At the PBE level, GeTiN2 (R-3m) (at 15 GPa) shows a mean Fermi velocity of 3.144 10⁵ m/s.
In the lab, unstrained InTe (tetragonal TlSe-type, I4/mcm) shows a band gap of 0.4 eV (77 K, scanning tunnelling spectroscopy). According to PBE+D3(BJ), cubic InTe (Fm3̄m) (-1.2% biaxial strain parallel to (001)) has a calculated band gap of 0.00 eV.
At the MS2 level, IrNi2Au (Pmmm) (at 1.5 GPa) shows a density of states within about 0.2 eV of the Fermi level of 1.012 states/eV per atom, a mean Fermi velocity of 3.074 10⁵ m/s, a spin polarisation near the Fermi level of -7.81 % and a largest spin moment on one atom of 0.664 μB.
According to MACE-MPA-0 (machine-learned potential), Ba2OI2 (Ibam) has a bulk modulus of 23 GPa.
When MnTe (P63/mmc) is measured, the band gap is 1.3 eV (roughly, an indirect gap, at liquid-helium temperature, on a bulk sample). At the HSEsol level, hexagonal MnTe (P6₃/mmc) (uniaxial [112̄0] strain of +1%) (remark: not the ground state) shows a calculated band gap of 0.00 eV.
At the PBEsol level, orthorhombic ordered Mg₀.₅Zn₀.₅O (Pmn2₁) (-1% biaxial strain parallel to (001)) shows a volume of 12.3 Å³/atom.
At the PBEsol level, monoclinic ordered Hf₀.₅Zr₀.₅O₂ (P2₁) shows a lattice constant a of 5.034 Å, a lattice constant b of 5.055 Å, a lattice constant c of 5.240 Å, a density of 8.311 g/cm³, a mean distance to the nearest neighbour of 2.064 Å and a β of the conventional cell of 90.02 °.
According to PBE, ZrNbN2 (P4/mmm) (+1.5% uniaxial strain along [100]) has a lattice constant c of 4.507 Å, a density of 7.653 g/cm³, a mean distance to the nearest neighbour of 2.253 Å, a shortest distance from Nb to its first shell of neighbours of 2.253 Å, a longest distance from Nb to its first shell of neighbours of 2.260 Å and a mean transverse strain of -0.461 %.
According to PBE+D3(BJ), Li3AgAuF5 (Imm2) has a lattice constant a of 2.877 Å, a lattice constant b of 4.105 Å, a lattice constant c of 17.95 Å, a density of 6.590 g/cm³ and a mean distance to the nearest neighbour of 2.032 Å.
According to LDA, an ultrathin sheet of BrGe₂P (+1.2% uniaxial strain along the shortest lattice vector) has an electron affinity of 4.78 eV.
Measurements on GaAs (zincblende, F-43m) find a bulk modulus of 78.4 GPa. According to PBEsol, wurtzite GaAs (P63mc) has a bulk modulus of 70 GPa.
At the SevenNet-0 (machine-learned potential) level, orthorhombic Cd₂PbSeTe₂ (Imm2) (at a pressure of 4 GPa) shows a volume of 33.9 Å³/atom.